Simulation summary

We ran B3LYP on PdCrO₂ delafossite and found that its single-crystal elastic constant C33 is 521 GPa, its single-crystal elastic constant C44 is 54.5 GPa and its single-crystal elastic constant C66 is 80.6 GPa.
When KI (Fm-3m) is measured, the C44 is 3.64 GPa (cubic, single crystal, 300 K). We ran optB86b-vdW on rock salt potassium iodide and found that its single-crystal elastic constant C33 is 34.2 GPa, its single-crystal elastic constant C44 is 3.6 GPa and its single-crystal elastic constant C66 is 3.6 GPa.
When PrRu4P12 (Im-3) is calculated with HSE06, the single-crystal elastic constant C33 is 334 GPa, the single-crystal elastic constant C44 is 118 GPa and the single-crystal elastic constant C66 is 118 GPa.
When C15 NbCr₂ is calculated with PBE, the single-crystal elastic constant C33 is 303 GPa, the single-crystal elastic constant C44 is 69.3 GPa and the single-crystal elastic constant C66 is 69.3 GPa.
In experiments on GaAsO4 (P3121), the C33 is 103.5 GPa (single crystal, Brillouin spectroscopy), the C44 is 30.7 GPa (single crystal, Brillouin spectroscopy) and the C66 is 19.1 GPa (by Brillouin spectroscopy, on a single crystal). We ran optB86b-vdW on quartz-type gallium(III) arsenate and found that its single-crystal elastic constant C33 is 98.7 GPa, its single-crystal elastic constant C44 is 26.0 GPa and its single-crystal elastic constant C66 is 15.6 GPa.
Experimentally, AlAs (F-43m) has a C44 of 59.5 GPa (zinc blende, 300 K). We ran OFR2 on zinc-blende AlAs (F-43m) and found that its single-crystal elastic constant C33 is 114 GPa, its single-crystal elastic constant C44 is 54.7 GPa and its single-crystal elastic constant C66 is 54.7 GPa.
We ran PBEsol on perovskite YTiO₃ and found that its single-crystal elastic constant C33 is 305 GPa, its single-crystal elastic constant C44 is 69.5 GPa and its single-crystal elastic constant C66 is 99.8 GPa.
When C15 yttrium dialuminide is calculated with revTPSS, the single-crystal elastic constant C33 is 186 GPa, the single-crystal elastic constant C44 is 62.9 GPa and the single-crystal elastic constant C66 is 62.9 GPa.
In experiments on ZrC (Fm-3m), the C44 is 159.3 GPa (cubic, single crystal, 298 K). When rock-salt ZrC (Fm-3m) is calculated with optB88-vdW, the single-crystal elastic constant C33 is 468 GPa, the single-crystal elastic constant C44 is 153 GPa and the single-crystal elastic constant C66 is 153 GPa.
Experimentally, ZnTe (F-43m) has a C44 of 31.1 GPa (cubic, single crystal, 298 K). When zinc blende ZnTe is calculated with AM05, the single-crystal elastic constant C33 is 68.7 GPa, the single-crystal elastic constant C44 is 32.9 GPa and the single-crystal elastic constant C66 is 32.9 GPa.
When scheelite-type lead(II) tungstate (I4₁/a) is calculated with revPBE, the single-crystal elastic constant C33 is 74.2 GPa, the single-crystal elastic constant C44 is 17.6 GPa and the single-crystal elastic constant C66 is 26.6 GPa.
When Mo (Im-3m) is measured, the C44 is 109 GPa (bcc, single crystal). When body-centered cubic molybdenum is calculated with r2SCAN, the single-crystal elastic constant C33 is 491 GPa, the single-crystal elastic constant C44 is 105 GPa and the single-crystal elastic constant C66 is 105 GPa.